Formula; Symmetry; System; Functional; Remark; Calculated smallest direct gap [eV]; measured
Sn2SSe; Pmn21; (100) surface, 8.2 Å film; HSE06; -; 1.545; -
AlGaIn2N4(010) surface; Cm; 6.7 Å film; PBE; -; 1.029; -
CdPbS2; Pmn21; -; HSE06; -; 2.163; -
magnesium germanium nitride(11-20) surface; R3m; 4.8 Å film; HSE06@PBE; -; 1.860; MgGeN2 (Pna21): band gap 4.28 eV (film, optical transmittance)
SiGeO4(010) surface; Cmmm; 12.4 Å film; HSE06@PBE; -; 3.917; -
ScAuSSe; P3m1; 2D slab, 2 layers; HSE06; -; 0.334; -
GeSiN2O; Cc; -; HSE06@PBE; -; 5.180; -
tetragonal thallium indium diselenide(101) surface; -; 7.8 Å film; HSE06@PBE; -; 2.196; bulk TlInSe2 (TlSe type, I4/mcm): smallest direct gap 1.36 eV (single crystal, forbidden direct transition fit, optical absorption)
ilmenite-type zinc metastannate(10-11) surface; R-3; 8.8 Å film; HSE06@PBE; -; 2.694; bulk ZnSnO3 (R-3): band gap 3.7 eV (powder, optical absorption)
PtPdCl4; Pc; 2D slab, 2 layers; HSE06@PBE; -; 2.499; -
Hf2Se3S3; Pm; sheet, 3 layers; r2SCAN+D3(BJ); doubtful: the gap is so narrow that the bands may be crossed or inverted; 0.270; -
β-cristobalite SiO2; I-42d; (110) surface, 8.8 Å film; HSEsol; -; 5.412; bulk SiO2 (P42/mnm): optical gap 8.75 eV (single crystal, 290 K, optical absorption threshold)